How well do first-principles methods describe BaCd2P2 (P-3m1)?

Highest zone-center phonon (calculated without LO-TO splitting): lab: 262 cm⁻¹ (powder, Raman) | calculated: PBE 244.1 cm⁻¹; PBEsol 256.9 cm⁻¹; PET-OMat-S (machine-learned potential) 244.6 cm⁻¹; PET-OMAD-S (machine-learned potential) 254.3 cm⁻¹; r2SCAN+rVV10 263 cm⁻¹; r²SCAN 258.3 cm⁻¹
Lattice constant a: lab: 4.402 Å (powder, Guinier X-ray diffraction) | calculated: PBE 4.451 Å; r²SCAN 4.426 Å; PBEsol 4.374 Å
Band gap: lab: 1.46 eV (powder, photoluminescence); 1.51 eV (extrapolated with Varshni's formula, for 0 K, by photoluminescence) | calculated: LDA 0.64 eV; revTPSS 0.81 eV; RPBE+D3 0.85 eV; PBE+D4 0.67 eV; DD-r2SCANH with spin-orbit coupling 1.57 eV; r2SCANh 1.71 eV; GW (G0W0 from PBE) 1.14 eV; PBEsol 0.70 eV; HSE06 1.49 eV; PBE 0.75 eV; PBE0@PBE 2.00 eV; TASK 1.61 eV; PBE0 1.91 eV; r²SCAN 1.12 eV
Lattice constant c: lab: 7.557 Å (powder, Guinier X-ray diffraction) | calculated: PBEsol 7.47 Å; r²SCAN 7.601 Å; PBE 7.601 Å